First-principles data

DFT-r2SCAN predicts that the (001) surface of Sn (Fm-3m) (9.5 Å film) has an electron work function of 4.24 eV. Experimentally, Sn (I41/amd) has a work function of 4.35 eV.
DFT-PBEsol predicts that the ordered Hf$_{0.5}$Ti$_{0.5}$C (110) surface (P4/mmm, tetragonal) (11.2 Å film) has an electron work function of 4.29 eV.
DFT-r2SCAN predicts that the point defect Bi$_\text{Te}$ in ordered CdSe$_{0.5}$Te$_{0.5}$ (Pmn2$_1$, orthorhombic) (12.5% Bi) has a total spin moment per cell of 1 μ_B and a largest single-site spin moment (m$_{max}$) of 0.270 μ_B.
DFT-PBEsol gives NbW2Mo2 (Fmmm) a calculated electronic band gap of 0.00 eV.
WC gives the point defect S$_\text{Br}$ in a sheet of InBiPBr (under +2% of biaxial strain in its plane, 25% S) a calculated widest DOS gap near the Fermi level E$_F$ of 0.411 eV and a calculated HOMO-LUMO energy gap ΔE$_{HL}$ of 0.000 eV.
DFT-HSE06 predicts that a 2D sheet of NiClBr (R3m, rhombohedral) (1 layer) has a magnetic moment of 0.67 Bohr magnetons per atom.
PBEsol+U gives ordered Ba$_{0.25}$Ca$_{0.75}$TiO$_3$ (Im$\bar{3}$m, cubic) (remark: doubtful) a reciprocal of the direction-averaged inverse hole effective mass of 1.119 m_e.
DFT-PBEsol predicts that a neutral As vacancy (site 4 of 6) in Ga5AlAs6 (Pm) (24-atom cell, from the pure elements) (remark: doubtful) has a formation energy of 2.93 eV.
MACE-MPA-0 (machine-learned potential) gives ordered Si$_{0.5}$Ge$_{0.5}$ (Amm2, orthorhombic) a V/N of 21.7 Å^3/atom.
PET-MAD-S 1.6 (machine-learned potential) predicts that Mg2Ge2C2SeS (Fmm2) has a G$_{VRH}$ of 45.46 GPa, a modulus of elasticity (Hill average) of 115.8 GPa, a largest normal-mode wavenumber at the simulation cell's Brillouin-zone center of 704.0 cm^-1, an E$_{mix}$ (ref. MgGeCS and MgGeCSe, both Pmm2) of 3.571 meV per atom, a Poisson's ratio (Voigt–Reuss–Hill average) of 0.274 and a longitudinal wave velocity of the polycrystalline aggregate of 6.108 km/s.
DFT-HSE06 gives rhombohedral BiFeO3 (R3c) a calculated widest DOS gap near the Fermi level E$_F$ of 3.498 eV, a calculated HOMO-LUMO energy gap ΔE$_{HL}$ of 3.498 eV and a largest single-site spin moment (m$_{max}$) of 4.111 μ_B. Experimentally, it has an ordered moment of 4.11 μB (rhombohedrally distorted perovskite, single crystal, for Fe).
DFT-PBEsol gives ordered K$_2$Sn$_{0.75}$Si$_{0.25}$O$_3$ (Pm, monoclinic) a conduction-band effective mass of 0.44 m_e.
DFT-PBEsol gives ordered KMgSb$_{0.5}$As$_{0.5}$ (Imma, orthorhombic) (remark: doubtful) a static ε$_r$ of 12.9.
DFT-PBE gives the FeNiB$_2$ (010) surface (P2$_1$/m, monoclinic) (6.0 Å film) (remark: doubtful) a density of states N(E) averaged over approximately E$_F$ ± 0.2 eV of 0.548 states/eV per atom.
DFT-PBEsol predicts that the ordered CdS$_{0.4}$Se$_{0.4}$Te$_{0.2}$ (100) surface (Imm2, orthorhombic) (6.4 Å film) has a nearest-neighbor distance averaged over all atoms of 2.546 angstrom, a height difference between the highest and lowest nuclei in the film of 5.046 angstrom and a separation of the closest pair of atoms of 2.463 angstrom.
revPBE predicts that C substituting for N (next to 1 Ge and 2 Si) in Ge3Si3N8 (P-6) (1 in 24) has a total spin moment per cell of 1 μ_B and a largest single-site spin moment (m$_{max}$) of 0.732 μ_B.
AM05 predicts that a neutral P interstitial in MoP (P3m1) (36-atom cell, P-rich) (remark: doubtful: it includes the strain energy of another functional's geometry) has a formation energy of 4.02 eV.
DFT-PBE gives the (010) facet of NiSi (nickel monosilicide) (Pmmn, orthorhombic) (8.2 Å film) a density of states N(E) averaged over approximately E$_F$ ± 0.2 eV of 0.296 states/eV per atom.
DFT-r2SCAN gives the (100) surface of ScAu2 (I4/mmm) (5.3 Å film) a density of states N(E) averaged over approximately E$_F$ ± 0.2 eV of 0.688 states/eV per atom.
DFT-PBEsol predicts that the point defect Mn$_\text{Fe}$ in FeNiCu (P3m1, trigonal) (1 in 9) has a density of states N(E) averaged over approximately E$_F$ ± 0.4 eV of 0.898 states/eV per atom, a spin polarisation in the vicinity of the Fermi level of -33.42 %, a total spin moment per cell of 26.87 μ_B and a largest single-site spin moment (m$_{max}$) of 2.409 μ_B.
RPBE predicts that AuBe (P2$_1$3, cubic) has a density of states N(E) averaged over approximately E$_F$ ± 0.2 eV of 0.223 states/eV per atom.
GFN1-xTB (tight binding) predicts that GaAl$_2$P$_3$ (P3m1, trigonal) has a V/N of 21.8 Å^3/atom.
DFT-r2SCAN gives MnSb (manganese antimonide) (P6$_3$/mmc, hexagonal) a density of states N(E) averaged over approximately E$_F$ ± 0.2 eV of 0.427 states/eV per atom, a mean magnitude of the group velocity on the Fermi surface of 5.858 10⁵ m/s, a spin polarisation in the vicinity of the Fermi level of 12.15 % and a largest single-site spin moment (m$_{max}$) of 3.464 μ_B. As measured, it has an ordered moment of 3.3 μB (NiAs type, powder, for Mn, 293 K, magnetic form factor extrapolated to zero scattering vector, neutron diffraction).
DFT-PBEsol gives WIrO$_4$ (Cmmm, orthorhombic) a Debye temperature Θ$_D$ from the average sound velocity of 435.2 K.